According to vdW-DF-C09, the (10-10) L11 NiCu surface (5.7 Å film) has an electronic DOS in a window of about ±0.2 eV centered on the Fermi energy of 1.348 states/eV per atom.
According to DFT (LDA), a (110) film of TiFe (about 8 Å thick) has an electronic DOS in a window of about ±0.2 eV centered on the Fermi energy of 0.966 states/eV per atom.
According to DFT (LDA), a (10-10) film of CsY (about 8 Å thick, with Rb for the outermost Cs) has an electronic DOS in a window of about ±0.2 eV centered on the Fermi energy of 1.676 states/eV per atom.
According to DFT-PBEsol, the (010) Hf3TiN2 surface (space group Amm2) (15.0 Å film) has an electronic DOS in a window of about ±0.2 eV centered on the Fermi energy of 0.696 states/eV per atom.
When Fe3Pt (Pm-3m) is measured, the ordered moment is 2.7 μB (Cu3Au type, for Fe, 4.2 K, atomically ordered). At the DFT-PBEsol level, L12 Fe3Pt (space group Pm-3m) shows an electronic DOS in a window of about ±0.2 eV centered on the Fermi energy of 1.176 states/eV per atom, an average band velocity magnitude at EF of 3.122 10⁵ m/s, a spin polarization around the Fermi energy of -35.88 % and a largest on-site spin moment of 2.577 μ_B.
According to DFT-r2SCAN, Ta2TiC3 (space group Immm) has an electronic DOS in a window of about ±0.2 eV centered on the Fermi energy of 0.291 states/eV per atom.
At the DFT-r2SCAN level, the (110) WMoN surface (space group P2/m) (7.4 Å film) shows an electronic DOS in a window of about ±0.2 eV centered on the Fermi energy of 0.595 states/eV per atom.
At the DFT-PBEsol level, a (11-20) film of MgAl2Si2 (about 8 Å thick (on the ordered crystal's own axes)) shows an electronic DOS in a window of about ±0.2 eV centered on the Fermi energy of 0.126 states/eV per atom.
At the DFT-PBEsol level, the (110) NaCl-type tin arsenide surface (12.1 Å film) (remark: doubtful) shows an electronic DOS in a window of about ±0.2 eV centered on the Fermi energy of 0.428 states/eV per atom.
According to optB86b-vdW, the (010) Zr4CN surface (space group Cmmm) (7.7 Å film) has an electronic DOS in a window of about ±0.2 eV centered on the Fermi energy of 0.841 states/eV per atom.
According to DFT (LDA), the (001) ε-dititanium nitride surface (7.5 Å film) has an electronic DOS in a window of about ±0.2 eV centered on the Fermi energy of 0.969 states/eV per atom.
At the DFT-PBE level, the (110) CoPtPdNi surface (space group P4mm) (5.6 Å film) shows an electronic DOS in a window of about ±0.2 eV centered on the Fermi energy of 1.467 states/eV per atom, a spin polarization around the Fermi energy of -68.22 % and a largest on-site spin moment of 2.106 μ_B.
At the DFT-PBE level, the (100) LaSbTe surface (space group P4/nmm) (10.9 Å film) (remark: doubtful) shows an electronic DOS in a window of about ±0.2 eV centered on the Fermi energy of 0.440 states/eV per atom.
According to DFT (LDA), a sheet of niobium disulfide (NbS2) (space group P63/mmc) (1 layer) has an electronic DOS in a window of about ±0.2 eV centered on the Fermi energy of 0.853 states/eV per atom.
At the DFT-PBE level, CuAl3 (space group Pm-3m) shows an electronic DOS in a window of about ±0.2 eV centered on the Fermi energy of 0.351 states/eV per atom and an average band velocity magnitude at EF of 12.80 10⁵ m/s.
At the DFT-PBE level, SrAl2Si2 (space group P-3m1) shows an electronic DOS in a window of about ±0.2 eV centered on the Fermi energy of 0.136 states/eV per atom.
At the DFT-PBEsol level, the (11-20) Si3C surface (space group R3m) (4.9 Å film) shows an electronic DOS in a window of about ±0.2 eV centered on the Fermi energy of 0.356 states/eV per atom.
At the DFT-PBEsol level, the (100) ZrFePdSi2 surface (space group I-4m2) (7.7 Å film) (remark: doubtful) shows an electronic DOS in a window of about ±0.2 eV centered on the Fermi energy of 0.859 states/eV per atom.
According to DFT-PBEsol, a (001) film of niobium (Nb) (about 12 Å thick, with Ti for the outermost Nb) has an electronic DOS in a window of about ±0.2 eV centered on the Fermi energy of 1.303 states/eV per atom.
According to WC, the (001) surface of TaAg (space group P4/nmm) (18.1 Å film) has an electronic DOS in a window of about ±0.2 eV centered on the Fermi energy of 1.081 states/eV per atom.
According to DFT-PBEsol, HfTa2C3 (space group Immm) has an electronic DOS in a window of about ±0.2 eV centered on the Fermi energy of 0.283 states/eV per atom.
At the DFT-PBEsol level, the (101) surface of RbFe2As2 (space group I4/mmm) (3.6 Å film) shows an electronic DOS in a window of about ±0.2 eV centered on the Fermi energy of 0.634 states/eV per atom, a spin polarization around the Fermi energy of -71.80 % and a largest on-site spin moment of 2.089 μ_B.
According to DFT-PBE, the (110) Co2FeSi surface (space group Fm-3m) (4.0 Å film) has an electronic DOS in a window of about ±0.2 eV centered on the Fermi energy of 0.825 states/eV per atom, a spin polarization around the Fermi energy of -33.13 % and a largest on-site spin moment of 2.915 μ_B.
At the DFT-PBEsol level, the (0001) hcp yttrium surface (8.4 Å film) shows an electronic DOS in a window of about ±0.2 eV centered on the Fermi energy of 2.186 states/eV per atom.
At the DFT-PBEsol level, TaNbAsP (space group Imm2) shows an electronic DOS in a window of about ±0.2 eV centered on the Fermi energy of 0.161 states/eV per atom, a G_Hill of 110.5 GPa and a Young's modulus (Voigt–Reuss–Hill average) of 279.2 GPa.
At the DFT (LDA) level, the (11-20) hcp rhenium surface (8.3 Å film) shows an electronic DOS in a window of about ±0.2 eV centered on the Fermi energy of 0.797 states/eV per atom.
According to DFT (LDA), the (10-10) surface of Mg2Sn (space group P-62m) (9.7 Å film) has an electronic DOS in a window of about ±0.2 eV centered on the Fermi energy of 0.435 states/eV per atom.
Experimentally, Ni3Al (Pm-3m) has an ordered moment of 0.075 μB (cubic Cu3Au type (L1_2), for Ni, magnetisation). According to DFT-PBEsol, γ′-Ni3Al (space group Pm-3m) has an electronic DOS in a window of about ±0.2 eV centered on the Fermi energy of 0.884 states/eV per atom, an average band velocity magnitude at EF of 2.392 10⁵ m/s, a spin polarization around the Fermi energy of -40.42 % and a largest on-site spin moment of 0.266 μ_B.
According to DFT-PBEsol, the (110) CrFeCoZn surface (space group F-43m) (6.1 Å film) (remark: doubtful) has an electronic DOS in a window of about ±0.2 eV centered on the Fermi energy of 1.052 states/eV per atom.
At the DFT (LDA) level, the (001) Ti2MoSi6 surface (space group C222) (6.5 Å film) shows an electronic DOS in a window of about ±0.2 eV centered on the Fermi energy of 0.896 states/eV per atom.
At the DFT (LDA) level, Heusler MnNi2Sb (space group Fm-3m) shows an electronic DOS in a window of about ±0.2 eV centered on the Fermi energy of 0.524 states/eV per atom, an average band velocity magnitude at EF of 4.719 10⁵ m/s, a spin polarization around the Fermi energy of -6.05 % and a largest on-site spin moment of 3.265 μ_B.
According to DFT-PBE, the (001) ε-iron monosilicide surface (6.7 Å film) (remark: doubtful: the average over energy may be far from the value at the Fermi level itself, and can even change the other way) has an electronic DOS in a window of about ±0.2 eV centered on the Fermi energy of 1.500 states/eV per atom.